[GFN1-xTB (tight binding)] B3N2P in No. 119, pressurized to 6 GPa: cell volume per atom = 7.6 Å3/atom
[HISS] Sc2CdIn in No. 225: cell volume per atom = 22.1 Å3/atom
[PET-OMat-S (machine-learned potential)] CSi7 in R3: cell volume per atom = 15.9 Å3/atom
[DFT-r2SCAN] CaLaPdZn in Amm2: cell volume per atom = 25.7 Å3/atom
[r2SCAN+SOC] ordered Si0.4375Ge0.5625 in No. 156, uniaxially strained by +2.4% along [0001]: cell volume per atom = 21.9 Å3/atom
[DFT-PBEsol] HgSnAs2 in No. 122: cell volume per atom = 28.1 Å3/atom
[DFT-PBEsol] Cs2H2FCl3 in No. 42, uniaxially strained by +1.2% along [100]: cell volume per atom = 27.4 Å3/atom
[r2SCAN+D4] SrGa2B2O7 in No. 155: cell volume per atom = 14.6 Å3/atom; vs measured: SrGa2B2O7 (Cmcm): volume 11.67 Å³/atom (diffraction)
[DFT-r2SCAN] ordered ZnS0.5Te0.5 in No. 115: cell volume per atom = 23.8 Å3/atom
[DFT-PBEsol] MgAl2Ge2 in No. 164: cell volume per atom = 19.5 Å3/atom
[SevenNet-0+D3(BJ) (machine-learned potential)] Ba2Sr2P2O in No. 139, (001) biaxial strain, ε = +2%: cell volume per atom = 28.6 Å3/atom
[MS-B86bl] InGa2AsSb2 in No. 119: cell volume per atom = 29.2 Å3/atom